According to DFT (LDA), marcasite-type RuTe2 (Pnnm) has a cell volume per atom of 22.4 Å³/atom. In experiments on it, the volume is 22.66 Å³/atom (diffraction).
According to DFT-PBEsol, bcc molybdenum (under 6 GPa) has a cell volume per atom of 15.1 Å³/atom. Measurements on Mo (Im-3m) at ambient pressure find a volume of 15.59 Å³/atom (diffraction).
According to optB88-vdW, SnGe2O6 (C2) (C2 order with 67% unlike pairs) has a cell volume per atom of 14.5 Å³/atom.
According to PET-MAD-S 1.6+D3(BJ) (machine-learned potential), Ga₃In₅Se₆S₂ (P3m1, trigonal) has a cell volume per atom of 26.7 Å³/atom.
According to MEAM (force field), FePd (iron palladium) (R3̄m, rhombohedral) ((101̄0) in-plane biaxial strain of -1%) has a cell volume per atom of 13.5 Å³/atom.
At the PBEsol+D3(BJ) level, SiO2 (P6322) (at 4 GPa) shows a cell volume per atom of 13.7 Å³/atom. When SiO2 (P3221) at ambient pressure is measured, the volume is 12.55 Å³/atom (diffraction).
According to WC, CdZnGa4O8 (F-43m) has a cell volume per atom of 11.1 Å³/atom.
At the GFN1-xTB (tight binding) level, In₄AsN₃ (P4̄3m, cubic) shows a cell volume per atom of 19.4 Å³/atom.
According to GFN1-xTB (tight binding), CSi₃ (P3m1, trigonal) has a cell volume per atom of 16.3 Å³/atom.
At the MACE-MPA-0 (machine-learned potential) level, SrTi2GeO6 (P4/mmm) shows a cell volume per atom of 12.1 Å³/atom.
According to DFT (r2SCAN), fluorite cadmium fluoride (under 3 GPa) has a cell volume per atom of 12.8 Å³/atom. As measured, CdF2 (Fm-3m) at ambient pressure has a volume of 13.03 Å³/atom (diffraction).
At the PET-OMat-S (machine-learned potential) level, tetragonal GaMn₃ (+2% axial strain in the [100] direction) shows a cell volume per atom of 12.5 Å³/atom.
At the PBEsol+D3(BJ) level, CdPbS2 (P4/mmm) (at 4 GPa) shows a cell volume per atom of 20.8 Å³/atom.
According to DFT (LDA), ordered Zr₀.₂₅Ti₀.₇₅Si (Pm, monoclinic) has a cell volume per atom of 14.9 Å³/atom.
At the SevenNet-l3i5+D3(BJ) (machine-learned potential) level, ordered In₀.₅Ga₀.₅N (P4̄m2, tetragonal) shows a cell volume per atom of 13.5 Å³/atom.
At the PBE+U level, VYO₃ (Pm3̄m, cubic) (remark: not the ground state; doubtful) shows a cell volume per atom of 11.6 Å³/atom. When VYO3 (Pnma) is measured, the volume is 11.14 Å³/atom (diffraction).
According to DFT-PBE, Fe₂Sc₃Ge₃ (Cmcm, orthorhombic) has a cell volume per atom of 16.7 Å³/atom.
According to rigid-ion Morse (force field), LiAlO₂ (lithium aluminum oxide) (P3m1, trigonal) has a cell volume per atom of 9.7 Å³/atom. Experimentally, LiAlO2 (P41212) has a volume of 10.52 Å³/atom (diffraction).
At the WC level, Rb2K3Cl5 (C2/m) shows a cell volume per atom of 26.8 Å³/atom.
According to MACE-MPA-0 (machine-learned potential), Ti₂ZrHfO₈ (P2, monoclinic) has a cell volume per atom of 11.6 Å³/atom.
According to GFN1-xTB (tight binding), ordered Sn₀.₂₅Si₀.₇₅ (P3̄m1, trigonal) ((101̄0) in-plane biaxial strain of -1.5%) has a cell volume per atom of 23.7 Å³/atom.
At the DFT-PBE level, C15 Rh₂Y shows a cell volume per atom of 18.0 Å³/atom. Measurements on Rh2Y (Fd-3m) find a volume of 17.29 Å³/atom (diffraction).
At the DFT-PBE level, VSiC₂ (P3m1, trigonal) shows a cell volume per atom of 11.0 Å³/atom.
At the DFT-PBEsol level, BiFeO3 (R3m) shows a cell volume per atom of 12.4 Å³/atom. Experimentally, BiFeO3 (R3c) has a volume of 12.48 Å³/atom (diffraction).
At the DFT-PBEsol level, Nb₂O₅ (niobium(V) oxide) (Cmmm, orthorhombic) (+1.6% axial strain in the [100] direction) shows a cell volume per atom of 13.8 Å³/atom. Experimentally, unstrained Nb2O5 (C2/c) has a volume of 11.91 Å³/atom (diffraction).
At the rigid-ion Morse (force field) level, Sn₂GeSiO₈ (Pm, monoclinic) ((001) in-plane biaxial strain of +1.5%) shows a cell volume per atom of 10.5 Å³/atom.
According to r2SCAN+D3(BJ), ZrHf₂S₂Se₄ (Cm, monoclinic) has a cell volume per atom of 24.3 Å³/atom.
According to PET-OMAD-S (machine-learned potential), ordered Si₀.₅Ge₀.₅ (P3m1, trigonal) (-1% axial strain in the [11̄00] direction) has a cell volume per atom of 21.1 Å³/atom.
According to PET-MAD-S 1.6 (machine-learned potential), CdPd₂Pt (C2/m, monoclinic) has a cell volume per atom of 16.0 Å³/atom.
According to DFT-PBE, ordered Ga₀.₅Al₀.₅N (Pmn2₁, orthorhombic) ((001) in-plane biaxial strain of +1.6%) has a cell volume per atom of 11.5 Å³/atom.
At the DFT-PBEsol level, KSc3VP4 (P-43m) (-1.2% biaxial strain in the (001) plane) shows a cell volume per atom of 26.2 Å³/atom.
According to DFT-PBE, GeSi2C3 (C2/m) has a cell volume per atom of 12.4 Å³/atom.